monoclinic SnGeSb₂Te₅(010) surface (space group Cm, monoclinic), 6.1 Å slab by PBEsol -> E_surf 0.18 J/m²
BC8 carbon(001) surface, hydrogen-terminated film, 8.9 Å thick by r2SCAN -> ionisation energy 3.51 eV
BaYCu2O5 (space group P4/mmm), neutral O vacancy (site 2 of 2), 36-atom cell by r2SCAN (remark: doubtful) -> N(E) within ~0.4 eV of EF 0.337 states/eV per atom
L12 MnNi₃(111) surface, 6.1 Å slab by PBEsol -> N(E) within ~0.2 eV of EF 1.377 states/eV per atom, DOS spin polarization near EF -26.03 %, highest spin moment of any atom 3.376 Bohr magnetons
hexagonal VNbSe₄ (space group P6̄m2, hexagonal), neutral Vac_Nb, 24-atom supercell, elemental reference states by PBE+D3(BJ) -> formation energy 4.41 eV
tetragonal AlVO₄ (aluminium orthovanadate) (space group I4̄m2, tetragonal), (100) surface, 3.7 Å slab by PBE -> E_surf 0.21 J/m²
LiNbO3-type lithium metatantalate(112̄0) surface, 5.2 Å slab by PBE -> CBM depth below vacuum 2.45 eV
AlB2-type MgB2 (space group P6/mmm), (11-20) surface, 4.6 Å film by PET-MAD-S 1.6 (machine-learned potential) -> E_surf 2.67 J/m²
beta-gallium sesquioxide(100) surface, 6.1 Å slab by PW91 -> calculated smallest valence-to-conduction band gap at the same k-point 1.963 eV; vs lab value: bulk Ga2O3 (β, C2/m): smallest direct gap 4.9 eV (ARPES)
trigonal Ga₃P₂As(112̄0) surface (space group P3m1, trigonal), 3.9 Å slab by HSE06@PBE -> calculated VBM–CBM gap 2.42 eV
rhombohedral InBAsBi(112̄0) surface (space group R3m, rhombohedral), 6.2 Å slab by r2SCAN -> WF 4.68 eV
orthorhombic In₃GaAs₄ (space group Amm2, orthorhombic), neutral V_As (next to 2 Ga and 2 In), 32-site supercell by PBEsol (remark: doubtful) -> cell spin magnetic moment 0.444 Bohr magnetons, highest spin moment of any atom 0.045 Bohr magnetons
tetragonal barium tungsten oxide by HSE06@PBE -> calculated VBM–CBM gap 6.45 eV
orthorhombic tridymite (silicon(IV) oxide) (space group C222₁, orthorhombic), (110) surface, 4.4 Å slab by HSE06@PBE -> ionisation energy 9.74 eV; vs lab value: SiO2 (amorphous): ionisation energy 9.4 eV
hexagonal Ca₃VCAs₂ (space group P6̄m2, hexagonal), Ta_V, 1 out of 4 by PBE (remark: doubtful: it includes the strain energy of another functional's geometry) -> ΔE_sub -0.34 eV
zinc-blende SiGe(110) surface (space group F4̄3m, cubic), hydrogen-terminated film, 7.9 Å thick by PBE -> ionisation energy 4.60 eV
SnSiC2 (space group Imm2) by PET-MAD-S 1.6 (machine-learned potential) -> frequency of the highest optical mode at Γ in the computed cell 819.4 cm⁻¹
hexagonal Zr₆CoGa₂ (space group P6̄2m, hexagonal) by PBEsol -> N(E) within ~0.4 eV of EF 1.036 states/eV per atom
cubic Ta₆InSn (space group Pm3̄, cubic), neutral V_Sn, 32-atom supercell, elemental reference states by PET-MAD-S 1.6 (machine-learned potential) -> formation energy 4.06 eV
triclinic Al₃InGa₂N₆ (space group P1, triclinic) by PBE -> atomic volume 11.8 Å³/atom
AlHfN2F (space group P-6m2) by PET-MAD-S 1.6 (machine-learned potential) -> atomic volume 11.3 Å³/atom
cubic RuRhGa₂ (space group Fm3̄m, cubic) by WC (remark: doubtful: it includes the strain energy of another functional's geometry) -> ΔHf -0.55 eV per atom
orthorhombic argentic fluoride, free-standing 2D crystal, 2-layer slab by rev-vdW-DF2 -> WF 7.10 eV
SnSi5C6 (space group P3m1), P substituting for C (site 1 of 6), 1 in 18 by r2SCAN -> calculated largest energy gap near the Fermi level 0.799 eV, calculated energy of the lowest unoccupied state relative to the highest occupied state 0.000 eV
trigonal InGaSeTe (space group P3m1, trigonal), free-standing 2D crystal, 1-layer by SevenNet-0+D3(BJ) (machine-learned potential) -> ΔHf -0.28 eV per atom
kesterite Cu2ZnSnSe4 (space group I-4), In substituting for Sn, 1 in 4 by MACE-MPA-0+D3(BJ) (machine-learned potential) -> ΔE_sub -0.32 eV
rhombohedral Li₆SbBi (space group R3̄m, rhombohedral), -0.5% biaxial epitaxial strain on (0001), i.e. {111} referred to the cubic parent cell by B3LYP -> calculated largest energy gap near the Fermi level 1.611 eV, calculated energy of the lowest unoccupied state relative to the highest occupied state 1.611 eV
monoclinic SnPtS₄ (space group P2/m, monoclinic), free-standing 2D crystal, 3-layer slab by HSE06@PBE -> calculated VBM–CBM gap 1.86 eV
CoNiGeSi (space group P21/m), (001) surface, 5.8 Å film by PBEsol -> mean nearest-neighbour distance 2.279 Å, separation of the film's two opposite outermost atomic planes 4.610 Å, smallest interatomic separation 2.257 Å
AgCuS (space group Cmcm), (010) surface, 10.1 Å film by vdW-DF-cx -> calculated VBM–CBM gap 0.52 eV; vs lab value: bulk AgCuS (room-temperature orthorhombic (beta), Cmc21): band gap 0.9 eV (optical diffuse reflectance)
orthorhombic GeSiO₄ (space group P2₁2₁2, orthorhombic), neutral V_O (next to 1 Ge and 2 Si), 24-atom supercell, elemental reference states by MACE-MPA-0 (machine-learned potential) -> formation energy 5.84 eV
orthorhombic HfTiN (space group Cmmm, orthorhombic) by optB88-vdW -> N(E) within ~0.4 eV of EF 0.488 states/eV per atom